DFT results

Within DFT (r2SCAN), ZnPt(CN)6 (space group Fm-3m, #225) is found to have a spin-orbit-corrected cohesive energy E_coh of 5.50 eV/atom.

Ti2VNiIr2Al2 (space group P-4m2, #115) was studied in DFT (r2SCAN), where its modulus of rigidity equals 106 GPa, its Young's modulus equals 270 GPa, its Poisson ratio (ν) equals 0.27, its theoretical density equals 9.54 g/cm³, its bulk modulus equals 199 GPa and its universal elastic anisotropy index equals 0.63.

Within DFT (r2SCAN), Mg3PdIn3Ge2 (space group P-62m) is found to have an interband imaginary permittivity ε″ at 0.5 eV of 10, an interband imaginary permittivity ε″ at 0.75 eV of 39, an interband imaginary permittivity ε″ at 1 eV of 29, an interband imaginary permittivity ε″ at 1.25 eV of 41, an interband imaginary permittivity ε″ at 1.5 eV of 50 and an interband imaginary permittivity ε″ at 2 eV of 34.

Within hybrid DFT (HSE06), the cesium protactinium selenide CsPaSe3 (space group Pm-3m, #221) is found to have a calculated minimum direct band gap of 1.58 eV, a calculated SOC-corrected band gap of 1.25 eV and a calculated SOC-corrected minimum direct gap of 1.25 eV.

Within DFT (r2SCAN), the zirconium rhodium tin silicide Zr3Rh9Sn3Si2 (space group P-62m, #189) is found to have a DOS(EF) (with SOC) of 0.41 per eV per atom.

Within hybrid DFT (HSE06), intermetallic NbCoRu2 (space group Amm2, #38) is found to have a calculated band-gap energy of 0.00 eV.

the uranium americium nitride UAm2N4 (space group Pbam, #55) was studied in DFT (r2SCAN), where its E_f equals -1.44 eV/atom.

Within DFT (r2SCAN), intermetallic Y4CoGa12 (space group Im-3m, #229) (remark: metallic, and in good metals electrons carry most of the heat) is found to have a Pugh's ratio B/G of 1.45, a longitudinal acoustic velocity of 4.97 km/s, a transverse sound velocity of 2.98 km/s, an average acoustic velocity of 3.30 km/s, a ΘD of 374 K and a minimum lattice thermal conductivity κ_min of 0.88 W/m-K.

Within r2SCAN+rVV10, the silver cadmium scandium bromide AgCdScBr6 (space group P-31c, #163) is found to have an average electron effective mass of 2.20 m0.

Within r2SCAN+U, orthorhombic NdCoO3 is found to have a number of electrons in occupied 5d states per Nd atom of 1.2, a band center ε_5d − E_VBM of occupied Nd states of -2.91 eV, a number of electrons in occupied 3d states per Co atom of 7.1, a band center ε_3d − E_VBM of occupied Co states of -2.31 eV, a number of electrons in occupied 2p states per O atom of 4.9 and a band center ε_2p − E_VBM of occupied O states of -2.56 eV.

Within DFT (r2SCAN), intermetallic LaZnAl (space group Ima2, #46) is found to have a number of electrons in occupied 3p states per Al atom of 2.4 and an occupied Al 3p band centre relative to EF of -2.29 eV.

the strontium platinum aluminum oxide Sr2PtAlO6 (space group R-3m, #166) was studied in DFT (r2SCAN), where its saturation magnetization equals 0.095 T and its degree of spin polarisation at the Fermi energy equals -52 %.

Within DFT (r2SCAN), intermetallic Ti2Ir3Al2 (space group R-3m, #166) is found to have a NN Ti–Ir separation of 2.56 Å and a NN Ir–Al separation of 2.58 Å.

Within DFT (r2SCAN), intermetallic Co2Zn11 (space group I-43m, #217) is found to have a saturation magnetization of 0.096 T and a degree of spin polarisation at the Fermi energy of -58 %.

Within r2SCAN+rVV10, the yttrium bismuth selenide Y3Bi2Se (space group Immm, #71) is found to have a calculated SOC-corrected band gap of 0.00 eV.

Within DFT (r2SCAN), the samarium iron carbide SmFeC2 (space group Amm2, #38) is found to have an average partial charge on samarium by Bader partitioning of 1.71 e, an average partial charge on iron by Bader partitioning of 0.42 e and an average partial charge on carbon by Bader partitioning of -1.07 e.

Within r2SCAN+U, MnP2O7 (space group P-1, #2) is found to have an electron DOS effective mass of 9.3 m0, an effective density of states in the conduction band at 300 K of 7.1e+20 cm⁻³, an energy difference from the first conduction band to the next with the same spin of 0.00 eV, a ΔE from CBM to opposite-spin CBM of 0.80 eV, an effective mass of a hole (m*h) of 4.8 m0 and a mh* (DOS) of 4.9 m0.

Within DFT (r2SCAN), the lithium indium neptunium oxide Li2InNpO6 (space group R3, #146) is found to have a mean Li Bader volume of 3.1 Å^3, a mean In Bader volume of 11.6 Å^3, a mean Np Bader volume of 13.1 Å^3 and a mean O Bader volume of 14.2 Å^3.

Within hybrid DFT (HSE06), the barium strontium oxide BaSrO2 (space group P4/mmm, #123) is found to have a calculated minimum direct band gap of 3.61 eV, a calculated SOC-corrected band gap of 3.47 eV and a calculated SOC-corrected minimum direct gap of 3.49 eV.

CsGe2SbCl8 (space group P-1) was studied in r2SCAN+rVV10, where its band center ε_5s − E_VBM of occupied Sb states equals -7.40 eV, its number of electrons in occupied 5p states per Sb atom equals 1.9, its number of electrons in occupied 3p states per Cl atom equals 5.4 and its band center ε_3p − E_VBM of occupied Cl states equals -2.58 eV.

intermetallic CaMg2Au4In (space group R-3m, #166) was studied in DFT (r2SCAN), where its unscreened Drude plasma energy equals 6.26 eV, its lowest bulk plasmon energy equals 11.28 eV, its LSPR quality factor −ε′/ε″ (λ = 633 nm) equals 0.69, its absorptance averaged over the solar spectrum in the opaque limit equals 24 %, its visible light transmittance of a 10 nm film equals 22 % and its spectral extent of optical hyperbolicity equals 0.00 eV.

Within DFT (r2SCAN), skutterudite Co2Ge3Se3 is found to have an average volume per atom of 17.8 A^3/atom. In the lab, Co2Ge3Se3 (R3) shows a volume of 17.86 Å³/atom (diffraction).

Within DFT (r2SCAN), intermetallic ScNi4Rh (space group F-43m, #216) is found to have a PDOS(EF) of scandium 3d orbitals per eV per atom of Sc of 0.48, a PDOS(EF) of nickel 3d orbitals per eV per atom of Ni of 0.96 and a PDOS(EF) of rhodium 4d orbitals per eV per atom of Rh of 1.15.

Within r2SCAN+U shifted to the HSE06 gap, Li3MnTeO6 (space group C2) is found to have a n(589 nm) at 3° from c of 1.79, a refractive index at 589 nm nearly normal to the bc plane of 1.89 and a RI at 589 nm (along b) of 1.99.

Within r2SCAN+U, the manganese tungsten oxide MnWO4 (space group Cmcm, #63) is found to have an E_f of -2.18 eV/atom. In the lab, MnWO4 (P2/c) shows a formation enthalpy of -1306 kJ/mol (298 K).

Within r2SCAN+rVV10, ScOCl (space group Pmmn, #59) is found to have a Pugh's ratio B/G of 1.47, a longitudinal acoustic velocity of 5.13 km/s, a transverse sound velocity of 3.06 km/s, an average acoustic velocity of 3.39 km/s, a ΘD of 382 K and a minimum lattice thermal conductivity κ_min of 0.90 W/m-K.

Within DFT (r2SCAN), Sc4CBiSb (space group Cmcm) is found to have a mean Sc Bader volume of 12.1 Å^3, a mean C Bader volume of 16.8 Å^3, a mean Bi Bader volume of 42.5 Å^3 and a mean Sb Bader volume of 42.1 Å^3.

intermetallic HfTiPd4Al2 (space group P-6m2, #187) was studied in DFT (r2SCAN), where its R at λ = 450 nm equals 45 %, its R at λ = 550 nm equals 49 %, its R at λ = 633 nm equals 54 % and its R at λ = 650 nm equals 53 %.

PtSbTe (space group Pmn21, #31) was studied in r2SCAN+rVV10, where its density of states at the Fermi energy equals 0.52 per eV per atom.

intermetallic PtAgZn2 (space group Fm-3m, #225) was studied in DFT (r2SCAN), where its R at λ = 450 nm equals 47 %, its R at λ = 550 nm equals 83 %, its R at λ = 633 nm equals 91 % and its R at λ = 650 nm equals 92 %.

YCoS3 (space group Pnma) was studied in DFT (r2SCAN), where its number of electrons in occupied 4d states per Y atom equals 1.8, its number of electrons in occupied 3d states per Co atom equals 7.7, its band center ε_3d − E_VBM of occupied Co states equals -2.22 eV, its number of electrons in occupied 3p states per S atom equals 4.6 and its band center ε_3p − E_VBM of occupied S states equals -3.95 eV.

C28H34N4O4 (space group P-1, #2) was studied in hybrid DFT (HSE06), where its calculated minimum direct band gap equals 3.39 eV and its calculated SOC-corrected band gap equals 3.34 eV.